- tetragonal Pd₇CuAs₂ in I4/mmm, lead replacing arsenic, 1 in 6: AM05 density of states within about 0.4 eV of the Fermi level 0.488 states/eV per atom
- CrB-type YGe in Cmcm, (100) surface, 8.5 Å film: HSE work function 3.87 eV
- fergusonite LuNbO₄, manganese replacing niobium, 1 in 4: r2SCAN+rVV10 substitution energy 5.28 eV
- Si3Ge2Sn in I-4m2, (100) surface, 8.0 Å film, hydrogen-capped: WC computed smallest direct gap 0.777 eV
- orthorhombic YIr₂B₂ in Fddd, (010) slab, 9.2 Å film: r²SCAN mean distance to the nearest neighbour 2.190 Å, distance between the film's outermost nuclei 7.985 Å, shortest distance between two atoms 1.969 Å
- hexagonal WMo₂C₃ in P6̄2m, neutral antisite molybdenum on the tungsten sublattice, 36-atom cell, from the pure elements: HSE (remark: doubtful: it includes the strain energy of another functional's geometry) formation energy 0.06 eV
- Ga2SSe2 in Cm, (010) surface, 5.6 Å film: r²SCAN surface energy 0.43 J/m2
- SrWO4 in C2/c, Co substituting for W, 1 in 4: PBEsol+SOC net spin moment of the cell 1.005 μB, largest spin moment on one atom 0.489 μB, largest orbital moment on one atom, in size 0.011 μB
- orthorhombic Li₆Zn₅Sn in Immm: GGA-PBEsol formation energy -0.18 eV/atom
- monoclinic Y₃Pt₄Ge₄ in C2/m, neutral yttrium interstitial, 33-atom cell: r²SCAN largest shift of a host atom 1.408 Å
- monoclinic Ti₃Cu₂Al₄ in C2/m: PET-OMAD-S (machine-learned potential) lowest optical phonon at the zone centre (negative if imaginary) 99.51 cm⁻¹
- cubic ScCoCuSn in F4̄3m, iron replacing copper, 1 in 8: vdW-DF2 substitution energy -0.06 eV
- tetragonal SnAs in I4mm, (100) slab, 4.0 Å film: GGA-PBEsol surface energy 0.57 J/m2
- AuAgIn in I4mm, (110) surface, 4.5 Å film: LDA work function 4.43 eV
- monoclinic Cs₃NaAu₂As₂ in Pm: SevenNet-l3i5 (machine-learned potential) elastic Debye temperature 88.85 K
- Pd4P in I41/a: v2-sregTM density of states within about 0.2 eV of the Fermi level 0.415 states/eV per atom
- orthorhombic Mn₄Co₃CuZn₈ in Fmmm: SevenNet-0 (machine-learned potential) formation energy 0.02 eV/atom
- monoclinic La₃Al₂Tl₂Sn₂ in Cm: GGA-PBEsol formation energy -0.52 eV/atom
- BeZn3Te4 in I-42m, (100) surface, 11.9 Å film: HSE computed band gap 1.79 eV
- orthorhombic Pd₅AuCu₄ in Amm2: HSE volume 14.0 Å³/atom
- monoclinic Hf₃TaS₂Se₆ in P2/m, neutral hafnium vacancy defect (next to 4 S and 2 Se), 36-atom cell: HLE17 (remark: doubtful: the cell, or its vacuum, may be too small for this result) density of states within about 0.4 eV of the Fermi level 0.174 states/eV per atom
- 3R-GaSe, calcium replacing gallium (site 1 of 2), 1 in 14: rVV10 computed widest gap near the Fermi level 0.241 eV, computed gap between filled and empty levels 0.000 eV [lab value: undoped GaSe (R3m): band gap 2.0 eV]
- hexagonal Zr₂CoGa₃ in P6₃/mmc, (101̄0) slab, 4.5 Å film: EV93 work function 3.21 eV
- monoclinic CdTa₂O₆ in C2/m: GGA-PBEsol shear modulus (Hill average) 49.57 GPa, Young's modulus (Hill average) 130.2 GPa, Poisson's ratio (Hill average) 0.313, longitudinal speed of sound in a polycrystal 4.802 km/s, transverse speed of sound in a polycrystal 2.506 km/s, elastic Debye temperature 352.1 K
- tetragonal SrCu₄As₂ in P4₂/mnm, zinc replacing copper, 1 in 16: r2SCAN-L (remark: doubtful: it includes the strain energy of another functional's geometry) substitution energy -0.01 eV
- trigonal Nb₃MoAl₂C₂ in P3m1, (112̄0) slab, 6.1 Å film: r2SCAN+SOC work function 3.56 eV
- triclinic LiNb₃O₈ in P1, neutral niobium vacancy defect (site 3 of 3), 36-atom cell: HSE (remark: doubtful) computed widest gap near the Fermi level 2.537 eV [lab value: undoped LiNb3O8 (P21/c): band gap 3.76 eV (powder, diffuse reflectance)]
- cubic Zn₃PbSe₄ in Pm3̄m: MACE-MPA-0 (machine-learned potential) shear modulus (Hill average) 31.33 GPa, Young's modulus (Hill average) 80.56 GPa, highest zone-centre vibration of the computed cell 180.8 cm⁻¹, Poisson's ratio (Hill average) 0.285, longitudinal speed of sound in a polycrystal 3.942 km/s, transverse speed of sound in a polycrystal 2.160 km/s
- tetragonal Ca₅Ge₃ in I4/mcm, aluminum replacing germanium (9-fold site), 1 in 12: HSE (remark: doubtful: it includes the strain energy of another functional's geometry) substitution energy 1.63 eV
- cubic Ag₃VSe₄ in P4̄3m, neutral vanadium vacancy defect, 32-atom cell, from the pure elements: GGA-PBEsol formation energy 5.41 eV
- monoclinic Hf₂ZrS₂Se₄ in C2/m, two-dimensional crystal, 1 layer: rVV10 electron affinity 5.18 eV
- monoclinic NaInGe₂O₆ in C2/c: B3LYP computed widest gap near the Fermi level 4.671 eV, computed gap between filled and empty levels 4.671 eV